We ran EAM (force field) on face-centered cubic Au and found that its cell volume per atom is 17.0 Å³/atom. As measured, it has a volume of 16.96 Å³/atom (diffraction).